Formula; Symmetry; Case; experiment; Functional; Result
titanium dibromide; Fm-3m, cubic; -; -; GGA-PBEsol; "shear modulus (Hill average) 25.71 GPa; Young's modulus (Hill average) 66.65 GPa; largest spin moment on one atom 1.603 μB; Poisson's ratio (Hill average) 0.296; longitudinal speed of sound in a polycrystal 4.223 km/s; transverse speed of sound in a polycrystal 2.272 km/s"
strontium peroxide; I4/mmm, tetragonal; -; -; MACE-MPA-0 (machine-learned potential); "shear modulus (Hill average) 40.38 GPa; Young's modulus (Hill average) 104.2 GPa; elastic constant C11 151.8 GPa; elastic constant C12 52.55 GPa; elastic constant C13 48.72 GPa; elastic constant C33 142.3 GPa"
gallium arsenide; -; -; shear modulus = 47 GPa (polycrystal, 298 K), Young's modulus = 123 GPa, C11 = 118.1 GPa, C12 = 53.8 GPa (cubic, single crystal), C44 = 59.4 GPa (zincblende, single crystal, pure); GFN1-xTB (tight binding); "shear modulus (Hill average) 29.88 GPa; Young's modulus (Hill average) 76.03 GPa; elastic constant C11 83.83 GPa; elastic constant C12 41.56 GPa; elastic constant C44 37.68 GPa"
HfO6Zr2; I4/mmm, tetragonal; -; -; GGA-PBEsol; "shear modulus (Hill average) 114.5 GPa; Young's modulus (Hill average) 299.5 GPa; elastic constant C11 405.7 GPa; elastic constant C12 266.8 GPa; elastic constant C13 108.4 GPa"
Al2HfO6Sn; P4/mmm, tetragonal; -; -; GGA-PBE; "shear modulus (Hill average) 116.2 GPa; Young's modulus (Hill average) 290.3 GPa; elastic constant C11 332.2 GPa; elastic constant C12 146.7 GPa; elastic constant C13 116.6 GPa"
ordered InP0.25As0.75; Pmm2, orthorhombic; -; -; PET-MAD-S 1.6 (machine-learned potential); "shear modulus (Hill average) 25.26 GPa; Young's modulus (Hill average) 66.13 GPa; Poisson's ratio (Hill average) 0.309; Vickers hardness (empirical estimate) 3.814 GPa; longitudinal speed of sound in a polycrystal 4.131 km/s; transverse speed of sound in a polycrystal 2.172 km/s"
4H-carbon; -; -; C (diamond, Fd-3m): shear modulus = 535.7 GPa, Young's modulus = 1000 GPa (type IIa); r²SCAN; "shear modulus (Hill average) 551.4 GPa; Young's modulus (Hill average) 1175 GPa; elastic constant C11 1223 GPa; elastic constant C12 94.29 GPa; elastic constant C13 32.25 GPa"
beta-silicon nitride; -; started as P63/m; shear modulus = 123 GPa (β), Young's modulus = 304 GPa (β, ceramic, sintered), C11 = 433 GPa (β, single crystal), C12 = 195 GPa (β, single crystal), C13 = 127 GPa (single crystal, Brillouin scattering); BLYP; "shear modulus (Hill average) 123.2 GPa; Young's modulus (Hill average) 311.3 GPa; elastic constant C11 390.9 GPa; elastic constant C12 166.7 GPa; elastic constant C13 88.35 GPa"
Ge3Si; P-4m2; -; -; GGA-PBE; "shear modulus (Hill average) 50.87 GPa; Young's modulus (Hill average) 121.5 GPa; elastic constant C11 140.7 GPa; elastic constant C12 17.32 GPa; elastic constant C13 40.83 GPa"
silicon; Ia-3, cubic; -; "Si (Fd-3m): Young's modulus = 165 GPa (bulk), microindentation hardness = 11.27 GPa; Si (cubic, Fd-3m): Poisson's ratio = 0.28; Si (diamond structure, Fd-3m): longitudinal speed of sound = 8433 m/s, or 8.433 km/s; Si (diamond, Fd-3m): shear modulus = 67 GPa (298 K, in the (111) plane)"; PET-OMat-S (machine-learned potential); "shear modulus (Hill average) 50.93 GPa; Young's modulus (Hill average) 126.7 GPa; energy relative to the Cmcm structure 65.30 meV/atom; Poisson's ratio (Hill average) 0.244; Vickers hardness (empirical estimate) 7.690 GPa; longitudinal speed of sound in a polycrystal 7.705 km/s"
Al5NiRh2; Pmm2, orthorhombic; -; -; PET-OMat-S (machine-learned potential); "shear modulus (Hill average) 60.42 GPa; Young's modulus (Hill average) 157.3 GPa"
anatase (titanium dioxide); -; -; "TiO2 (phase not stated): Poisson's ratio = 0.28 (polycrystal, 298 K); TiO2 (rutile, P42/mnm): Young's modulus = 284.2 GPa (polycrystal, 298 K), longitudinal speed of sound = 9400 m/s (average value); TiO2 (tetragonal): shear modulus = 113 GPa (polycrystal, 293 K)"; LDA+U; "shear modulus (Hill average) 67.39 GPa; Young's modulus (Hill average) 181.2 GPa; energy relative to the P3121 structure -326.3 meV/atom; Poisson's ratio (Hill average) 0.344; longitudinal speed of sound in a polycrystal 8.584 km/s"
TiScAl2O6; R3; -; -; SevenNet-0 (machine-learned potential); "shear modulus (Hill average) 80.60 GPa; Young's modulus (Hill average) 211.1 GPa; elastic constant C11 326.5 GPa; elastic constant C12 167.5 GPa; elastic constant C13 115.8 GPa; elastic constant C33 247.0 GPa"
MgO4SnZn; Imma, orthorhombic; -; -; GGA-PBEsol; "shear modulus (Hill average) 56.70 GPa; Young's modulus (Hill average) 152.1 GPa"
chalcopyrite magnesium silicon phosphide; -; -; -; GGA-PBEsol; "shear modulus (Hill average) 32.04 GPa; Young's modulus (Hill average) 84.22 GPa; elastic constant C11 123.8 GPa; elastic constant C12 54.75 GPa; elastic constant C13 65.45 GPa"
CuPdTi2; Pmm2, orthorhombic; -; -; MACE-MPA-0 (machine-learned potential); "shear modulus (Hill average) 31.84 GPa; Young's modulus (Hill average) 88.57 GPa; Poisson's ratio (Hill average) 0.391; longitudinal speed of sound in a polycrystal 4.919 km/s; transverse speed of sound in a polycrystal 2.081 km/s; elastic Debye temperature 284.0 K"